Within DFT-HSE06, Ga4ScZr (P6/mmm) is found to have a calculated band gap of 0.0 eV.
Within DFT-HSE06, BiCd2PS6 (Cmc21) is found to have a calculated band gap of 1.9 eV.
chalcopyrite CdGeP2 (I-42d) (+3% biaxial strain in the (001) plane) was studied in CHGNet 0.3.0 (machine-learned potential), where its energy relative to the unstrained cell equals 2.459 meV/atom and its mean in-plane stress, positive in tension equals 0.532 GPa.
CrZr2HfC4 (P-1) (C2/m-type ordering) was studied in HSE03, where its density of states within about 0.4 eV of the Fermi level equals 0.209 states/eV per atom, its spin polarisation near the Fermi level equals 51.32 % and its largest spin moment on one atom equals 2.439 μB.
Within PET-MAD-S 1.6 (machine-learned potential), A15 AuV3 (biaxial ε_∥ = -0.75%, (111) plane) is found to have a volume of 14 Å³/atom. As measured, unstrained AuV3 (Pm-3m) has a volume of 15.57 Å³/atom (diffraction).
Within GW (G₀W₀@PBEsol), tetragonal magnesium fluoride ((110) biaxial strain, ε_∥ = +3%, ε_⊥ = 0) is found to have a calculated smallest direct gap of 10.98 eV. Measurements on unstrained MgF2 (P42/mnm) find a band gap of 12.2 eV.
Within DFT-r2SCAN, double perovskite InNaCs2Br6 is found to have a shear modulus (Hill average) of 10.74 GPa, a Young's modulus (Hill average) of 27.10 GPa, an elastic constant C11 of 37.24 GPa, an elastic constant C12 of 9.79 GPa and an elastic constant C44 of 9.11 GPa.
Pt2SnS3Se3 (P3m1) (biaxial ε_∥ = -2.4%, (0001) plane) was studied in r²SCAN+D3(BJ) (remark: doubtful: two programs disagree under rVV10), where its hole mass (harmonic mean over directions) equals 0.601 m_e.
AlCu2Nb (P4/mmm) was studied in HSE12s (remark: doubtful), where its density of states within about 0.2 eV of the Fermi level equals 0.393 states/eV per atom and its mean Fermi velocity equals 8.123 10⁵ m/s.
Cs2TaOBr5 (I4mm) was studied in DFT-PBEsol, where its volume equals 33 Å³/atom.
Within DFT-r2SCAN, MnSrSb2 (P4/nmm) is found to have a formation energy of -0.8 eV/atom.
AlNi4La2Si3 (P-4m2) was studied in MACE-MPA-0 (machine-learned potential), where its elastic constant C44 equals 58.30 GPa, its Poisson's ratio (Hill average) equals 0.288, its longitudinal speed of sound in a polycrystal equals 5.135 km/s, its transverse speed of sound in a polycrystal equals 2.800 km/s and its elastic Debye temperature equals 365.0 K.